When TiZn3 [Fm-3m] is calculated with DFT-PBEsol (remark: without LO-TO splitting), the top optical phonon is 249 cm-1.

When hexagonal Ag2O [P-3m1] is calculated with DFT-PBEsol (remark: without LO-TO splitting), the top optical phonon is 329 cm-1. When Ag2O (Pn-3m) is measured, the highest zone-centre phonon is 540 cm⁻¹ (powder, 300 K, far-infrared absorption).